DFT results

formula  space group  case  method  remark  result  measured
RhGe  Pnma  +0.8% uniaxial strain along [100]  PET-OMAD-S (machine-learned potential)  -  energy relative to the unstrained cell 0.416 meV/atom; uniaxial stress, positive in tension 1.222 GPa  -
ZnGeN₂  R3m  +0.8% (0001) biaxial strain  PET-OMAD-S (machine-learned potential)  -  lowest optical phonon at the zone centre (negative if imaginary) 120.6 cm⁻¹  -
Sc₂TaNbO₈  I4̄  -1% (001) biaxial strain  DFT-r2SCAN  -  hole mass (harmonic mean over directions) 1.740 m_e; energy relative to the unstrained cell 3.160 meV/atom; mean in-plane stress, positive in tension -4.753 GPa  -
ordered Hf₀.₅Zr₀.₅N  P3̄m1  +0.75% uniaxial deformation along [112̄0]  DFT-r2SCAN  -  volume 11.8 Å³ per atom  -
CoCuAl  P3m1  -  EAM (force field)  doubtful: it relaxed to a cell whose proportions differ from the given one's by over 8%  shear modulus (Hill average) 30.17 GPa; Young's modulus (Hill average) 80.70 GPa; elastic constant C11 133.8 GPa; elastic constant C12 60.80 GPa; elastic constant C13 49.35 GPa; elastic constant C33 159.0 GPa  -
ordered Al₀.₅In₀.₅N  R3̄m  -  GW (G0W0@PBEsol)  -  calculated band gap 3.17 eV  Al0.5In0.5N (alloy, wurtzite, P63mc): optical gap = 2.56 eV (film, sputtered on sapphire, degenerate n-type 10^20-10^21 cm-3, Burstein-Moss shifted)
Ba3ZrSn2O9  P4/mmm  -  MACE-MPA-0 (machine-learned potential)  -  volume 14.9 Å³ per atom  -
VTiCN  P4/mmm  -1% uniaxial deformation along [001]  PET-OMAD-S (machine-learned potential)  -  volume 9.0 Å³ per atom  -
IrCoNiSi₆  I4mm  -  DFT-PBE  -  energy of formation -0.45 eV per atom  -
W₄S₂Se₃Te₃  P3m1  -  rVV10  -  shear modulus (Hill average) 31.46 GPa; Young's modulus (Hill average) 77.55 GPa; elastic constant C11 155.2 GPa; elastic constant C12 37.86 GPa; elastic constant C13 13.59 GPa; elastic constant C33 55.59 GPa  -
Ga2TeSe  P3m1  -  rev-vdW-DF2  -  volume 27.7 Å³ per atom  -
HfZrO4  P21  +3% biaxial strain in the (010) plane  HSE06@PBE  -  calculated band gap 6.05 eV  -
GaAlB₂N₄  P3m1  -  revPBE  -  hole mass (harmonic mean over directions) 1.115 m_e  -
HfWTi₂O₈  Cm  -  DFT (LDA)  -  energy of formation -3.21 eV per atom  -
Y2In3N5  Immm  -  PET-MAD-S 1.6 (machine-learned potential)  -  lowest optical phonon at the zone centre (negative if imaginary) 94.35 cm⁻¹  -
BaSrTi₂O₆  Amm2  +1% (001) biaxial strain  DFT-HSE06  -  calculated smallest direct gap 3.718 eV  BaSrTi2O6 (alloy, Pm-3m): smallest direct gap = 3.96 eV (film, optical transmittance)
ordered Cs₀.₅Rb₀.₅Cl  P3̄m1  +3% biaxial strain parallel to (0001), zero out-of-plane strain  vdW-DF-cx  -  calculated smallest direct gap 4.959 eV  -
In2Ga2As3Bi  P3m1  -  DFT-r2SCAN  -  volume 27.9 Å³ per atom  -
hawleyite (CdS)  -  -  GW (G0W0@PBEsol)  -  calculated band gap 1.88 eV  band gap = 2.4 eV (sphalerite)
Ba₃HfSn₂O₉  P4/mmm  -  mBJ  -  calculated smallest direct gap 3.058 eV  -
Zr2N2S  P63/mmc  +3% uniaxial strain along [1-100]  DFT (LDA)  -  lowest optical phonon at the zone centre (negative if imaginary) 70.53 cm⁻¹; mean electronic relative permittivity 9.806; long-wavelength refractive index (mean over directions) 3.131  -
GaP  R3̄m  -  DFT-PBEsol  -  density 4.147 g/cm³; mean distance to the nearest neighbour 2.286 Å; lattice constant a 3.828 Å; lattice constant c 19.07 Å; shortest distance from Ga to another atom 2.369 Å  GaP (F-43m): density = 4.13 g/cm³ (theoretical density)
Fe₃Ni₃Si₂  Pmmm  +1% (100) biaxial strain  DFT-PBE  -  net moment 0.81 μB per atom  -
Hg₆STe₅  Cm  -  PET-OMat-S (machine-learned potential)  -  energy of formation -0.14 eV per atom  -
MnWO₄  P2/c  FM spin arrangement  PBE+U  -  largest spin moment on one atom 4.461 μB  MnWO4 (wolframite, monoclinic P2/c): ordered moment = 4.5 μB (for Mn, 9 K, neutron diffraction)
VNbO₄  Cmmm  uniaxial [100] strain of +2.4%, laterally clamped  DFT-PBEsol  -  net moment 0.30 μB per atom  -
PtSn₄  Ccce  +3% uniaxial deformation along [001]  DFT-PBE  -  density of states within about 0.2 eV of the Fermi level 0.317 states/eV per atom  -
In2PSb  P3m1  +1% biaxial strain in the (11-20) plane, other dimensions held  MACE-MPA-0 (machine-learned potential)  -  energy relative to the unstrained cell 2.194 meV/atom; mean in-plane stress, positive in tension 1.106 GPa  -
rutile TiO2  P42/mnm  +1.5% biaxial strain in the (100) plane  GFN1-xTB (tight binding)  -  lowest optical phonon at the zone centre (negative if imaginary) -197.9 cm⁻¹  -
cubic LaAlO₃  Pm3̄m  -3% uniaxial deformation along [111]  GW (G0W0@PBE)  -  calculated smallest direct gap 4.758 eV  unstrained LaAlO3 (R-3c): band gap = 5.6 eV (single crystal, optical measurement)
GaI3  -  sheet  HSE06+D3(BJ)  -  calculated band gap 2.30 eV  -
InGa₂N₃  Imm2  -  rev-vdW-DF2  -  volume 13.1 Å³ per atom  -